DFT results

crystal	symmetry	case	method	remark	result	measured
hafnium titanium carbide (Hf7TiC5)	Cm, no. 8	-	revTPSS	doubtful: it includes the strain energy of another functional's geometry	enthalpy of formation -0.9 eV per atom	-
C3Si	P3m1	In substituting for Si, 1 in 9	vdW-DF2	doubtful: it includes the strain energy of another functional's geometry	substitutional energy 6.2 eV	-
Ti4Fe5CoGa2	Amm2	-	LDA	-	net magnetic moment μ 0.5 μB per atom	-
CGeSi2	P-4m2, no. 115	antimony-for-germanium substitution (Sb(Ge)), sublattice concentration 1/8	PBE	-	DOS within ~0.4 eV of E_F 0.158 states/eV per atom	-
hexagonal close-packed aluminum	-	(10-10)-oriented surface, d_slab = 14.8 Å	PW91	doubtful: it includes the strain energy of another functional's geometry	surface energy 0.8 J/m2	Al (fcc, Fm-3m): mean surface energy 1.14 J/m²
Zr2Se3S	P21	-	r2SCAN	-	mean bond length at the S site for 3-fold coordination 2.715 Å; mean bond length at the Se site for 3-fold coordination 2.708 Å	-
ramsdellite manganese dioxide	Pnma, no. 62	(001)-oriented surface, d_slab = 6.9 Å	PBEsol	not the ground state	nearest-neighbor distance averaged over all atoms 1.842 Å; film thickness (nucleus to nucleus) 6.490 Å; shortest interatomic distance d_min 1.772 Å	-
As2PbSi	R3m, no. 160	free-standing 2D crystal, thickness of 2 layers	PBE+D3(BJ)	doubtful	work function Φ 3.7 eV	-
chalcopyrite CuSe2Tl	-	(110)-oriented surface, d_slab = 8.3 Å	PBEsol	-	CBM depth below vacuum 4.7 eV	-
AsCaFe2P	I4mm, no. 107	(100)-oriented surface, d_slab = 7.7 Å	PBEsol	doubtful	DOS within ~0.2 eV of E_F 0.863 states/eV per atom	-
platinum palladium germanide (PtPdGe)	P-62m, no. 189	-	PBEsol	-	enthalpy of formation -0.5 eV per atom	-
GeSb2SeTe3	R3m, no. 160	-	LDA	doubtful: the gap is so narrow that the bands may be inverted	electron band mass 0.12 m₀	-
CrTi3ZrN5	I4mm	(110) surface, 4.3 Å film	r2SCAN	doubtful: the result may owe much to the strain of another method's geometry	DOS within ~0.2 eV of E_F 0.416 states/eV per atom; spin polarization near E_F -13.69 %; largest atomic spin magnetic moment 2.329 μB	-
AlGaIn2Mg2O8	Pm, no. 6	-	SevenNet-0 (machine-learned potential)	-	transverse sound velocity v_t of the polycrystalline aggregate 3.303 km/s; Θ_D (elastic) 484.6 K	-
3R-silver indium oxide	-	-	PBE	-	cell volume per atom 15 Å3/atom	volume 14.63 Å³/atom (diffraction)
BiSbSe2Te	R-3m, no. 166	free-standing 2D crystal, thickness of 2 layers	PBE+D3(BJ)	-	theoretical minimum direct energy gap 0.486 eV	bulk BiSbSe2Te (tetradymite solid solution, R-3m): band gap 0.3 eV (77 K, scanning tunneling spectroscopy)